{"compound": "AlNb2O8Sc", "space_group": "Cm, monoclinic", "method": "HSE06 hybrid DFT", "lattice constant a [Å]": 12.47, "unit-cell parameter b [Å]": 3.832, "lattice parameter c [Å]": 6.653}
{"compound": "AgBiNi3Sn2 (010) surface", "space_group": "Cm, monoclinic", "system": "6.3 Å film", "method": "HSE06 hybrid DFT", "remark": "doubtful: it includes the strain energy of another functional's geometry", "surface energy γ [J m-2]": 0.92}
{"compound": "Mn3Te8V", "system": "2D sheet", "method": "r2SCAN meta-GGA", "remark": "doubtful: the moment doesn't fit the electron count, so bands are partly filled on this k-mesh", "maximum spin magnetic moment on a single atom [μB]": 3.642}
{"compound": "NbMo3", "space_group": "Immm", "method": "HSE06 hybrid DFT", "volume per atom [A^3/atom]": 15.9}
{"compound": "GeSb2Te4", "space_group": "R3m, rhombohedral", "method": "HSE06 hybrid DFT", "theoretical maximum gap around the Fermi energy [eV]": 0.419, "theoretical energy gap between occupied and unoccupied states [eV]": 0.419}
{"compound": "Mg2Pd4Sc3 (10-10) surface", "space_group": "P-3m1, trigonal", "system": "7.9 Å film", "method": "BEEF-vdW", "remark": "doubtful: it includes the strain energy of another functional's geometry", "surface energy γ [J m-2]": 1.26}
{"compound": "BaCaZnTe3", "space_group": "Cmcm", "system": "neutral Te vacancy (6-fold site), 36-atom cell, from the pure elements", "method": "DFT (PBEsol)", "E_f [eV]": 2.89}
{"compound": "Cu3Nb2O8", "space_group": "P-1, triclinic", "measured": "ordered moment 0.89 μB (triclinic, polar helicoidal magnetic phase, powder, for Cu, 1.6 K)", "method": "optPBE-vdW", "remark": "not the ground state", "DOS near EF (about ±0.4 eV) [states/eV per atom]": 0.359, "electron spin polarization in an energy window around EF [%]": -15.93, "maximum spin magnetic moment on a single atom [μB]": 0.494}